Computed values

SnGe3S2Te2 in Cm; PBEsol; volume: 24 Å³/atom
Ti4BN2 in Cmcm, neutral vacancy on the titanium sublattice (VTi) (next to 3 N), 42-atom host supercell; PBEsol; density of states within about 0.4 eV of the Fermi level: 0.504 states/eV per atom
Pt2Pd6AsP in Cm; PET-MAD-S 1.6 (machine-learned potential); bulk modulus: 161 GPa
CdSnZn2Te4(100) in C2/m, d_slab = 6.8 Å; r2SCAN; mean distance to the nearest neighbour: 2.677 Å; distance between the film's outermost nuclei: 4.574 Å; shortest distance between two atoms: 2.543 Å
ScNbO4 in C2/m, cadmium-for-scandium substitution (CdSc), site fraction 1/6; PBEsol; net spin moment of the cell: 1 μB; largest spin moment on one atom: 0.168 μB
RuIr2Co2(10-11) in R-3m, d_slab = 9.1 Å; r2SCAN+rVV10 (remark: doubtful: it includes the strain energy of another functional's geometry); surface energy: 3.1 J/m2
Co2NiAl3(101) in P4/mmm, d_slab = 10.7 Å; r2SCAN+rVV10; surface energy: 3.0 J/m2
Sc2O2ClBr, tellurium-for-bromine substitution (TeBr) in a sheet, site fraction 1/4; MS-PBEl (remark: doubtful); electron affinity: 5.9 eV
Cs2SnHgBr6 in Fm-3m, neutral vacancy on the tin sublattice (VSn), 40-atom cell, μi = μi(pure element); r2SCAN (remark: doubtful); formation energy: 1.0 eV
LaYPS in R3m, neutral Y vacancy, 52-atom cell; rev-vdW-DF2; density of states within about 0.4 eV of the Fermi level: 0.317 states/eV per atom
Ba2CaUO6 in P21/c; HSE06; lattice constant a: 6.144 Å; lattice constant b: 6.130 Å; lattice constant c: 10.60 Å; density: 6.613 g/cm³; mean distance to the nearest neighbour: 2.219 Å; β of the conventional cell: 125.3 °; vs experiment: a = 6.162, b = 6.118 Å (powder, 298 K, synchrotron X-ray and neutron Rietveld refinement in P21/n, on the paper's own axes)
ScVFe2 in P4/mmm; HSE06 (remark: doubtful: it includes the strain energy of another functional's geometry); formation energy: 0.3 eV/atom
La4Se3SO4 in Cm; PBEsol; mean distance from S to its nearest neighbour: 2.277 Å; mean distance from Se to its nearest neighbour: 2.357 Å
Au3Ag2Sn3(11-20) in P6_3/mcm, d_slab = 8.2 Å; HISS (remark: doubtful: it includes the strain energy of another functional's geometry); surface energy: 0.6 J/m2
Ta5Mo3 in C2/m; PET-MAD-S 1.6 (machine-learned potential); formation energy: -0.2 eV/atom
ZnMoO4(001) in P2/c, d_slab = 4.9 Å; HSEsol; theoretical smallest direct gap: 4.869 eV; vs experiment: ZnMoO4 (P2/c): optical gap = 3.17 eV (at an unstated temperature, by optical absorption, on a powder of microcrystals)